DFT results

Calculations on Ca4As2HBr (space group R3m) (R3m order with 30% unlike pairs) with PET-OMat-S (machine-learned potential) yield a mean atomic volume of 26.3 A^3/atom.
Calculations on C18H12N4 (space group P-1) (at 1.5 GPa) with PBEsol+D3 yield a m_e* of 0.87 m₀.
Calculations on C12H24N2Te2 (space group P-1) with TASK yield a m_e* of 2.85 m₀.
Calculations on CoPdGeSi3 (space group R3m) (on the lattice of CoNiGeSi3) with DFT-PBEsol yield an elastic constant C33 of 316.6 GPa, an elastic constant C44 of 44.27 GPa, a ν (Hill average) of 0.405, a longitudinal wave speed c_L in a polycrystal of 6.675 km/s, a v_t (polycrystal) of 2.664 km/s and an elastic Debye temperature θ_D of 380.2 K.
Calculations on Hf4Zn2Cd5 (space group P2/m) with SevenNet-l3i5 (machine-learned potential) yield a formation energy of -0.07 eV per atom.
Calculations on ScAl2B6 (space group P6/mmm) with DFT (LDA) yield a mean atomic volume of 8.6 A^3/atom.
With hybrid DFT (HSE06), we obtain for β-CsPbBr3 (-1.2% biaxial strain in the (001) plane) a mean atomic volume of 40.6 A^3/atom. Measurements on unstrained CsPbBr3 (Pnma) find a volume of 39.83 Å³/atom (diffraction).
Calculations on CaIn2SiO6 (space group Cc) with HSE12 yield a calculated bandgap energy of 4.20 eV.
Calculations on Pb2NiWO6 (space group C2/m) with PBEsol+DMFT yield a calculated bandgap energy of 2.88 eV.
Calculations on Fe2As2O7 (space group P21/c) with TASK yield a net magnetic moment μ of 0.73 μ_B/atom.
Calculations on KNbO3 (space group Amm2) (+1.5% shear strain between [001] and [100]) with DFT-PBEsol (remark: doubtful: the cells may differ in a second way, such as a distortion that only some of them made, so their differences needn't come from the stated change) yield a calculated minimum direct band gap of 2.863 eV.
With DFT (r2SCAN), we obtain for CH3N3O2S (space group P-1) (remark: doubtful: it includes the strain energy of another functional's geometry) a formation energy of -0.19 eV per atom.
Calculations on Rb2Ag2HfSe4 (space group C222) with TPSSh yield a calculated minimum direct band gap of 2.831 eV.
Calculations on CaLaLiIn (space group P4/nmm) with DFT (r2SCAN) yield a calculated bandgap energy of 0.00 eV.
With r²SCAN+D4, we obtain for C2H8ClN5O (space group P-1) (-4.5% uniaxial strain along [001], other dimensions held) a calculated minimum direct band gap of 4.803 eV.
Calculations on YF3 (space group P63/mmc) with HSE06+BSE yield an E_b (lowest direct exciton) of 1.566 eV, an E_opt (first bright exciton) of 8.317 eV and a n at 589 nm including e–h interaction of 1.710. In experiments on YF3 (Pnma), the refractive index is 1.46 (at 2500 nm).
Calculations on cubic SrVO3 (space group Pm-3m) (+2.25% shear strain between [110] and [001]) with revTPSS (remark: doubtful: the k-mesh, or the interpolation on it, may be too coarse) yield a net magnetic moment μ of 0.07 μ_B/atom.
Calculations on Au6Cu2Zn (space group Fmmm) with r²SCAN+rVV10 yield a DOS near E_F (about ±0.2 eV) of 0.293 states/eV per atom.
Calculations on GeI3 (space group R-3) (on the lattice of SiI3) with revPBE0 yield a calculated bandgap energy of 3.61 eV.
Calculations on Ag3AsSe3 (space group R3c) (+1.5% biaxial strain in the (0001) plane, other dimensions held) with DFT (r2SCAN) yield an avg. NN distance r_NN of 2.496 Å, a d_min(Ag–first shell) of 2.572 Å and a maximum distance from Ag to its first-shell neighbors of 2.841 Å.
Calculations on Cd4SnSiO8 (space group P3m1) with optPBE-vdW yield a formation energy of -1.62 eV per atom.
With rev-vdW-DF2, we obtain for TeAsCl (space group P3m1) a formation energy of -0.41 eV per atom.
Calculations on TlZn2I5 (space group C2) with hybrid DFT (HSE06) yield a formation energy of -0.80 eV per atom.
With WC, we obtain for Ti2VMo2 (space group R-3m) (remark: doubtful: it includes the strain energy of another functional's geometry) a formation energy of -0.08 eV per atom.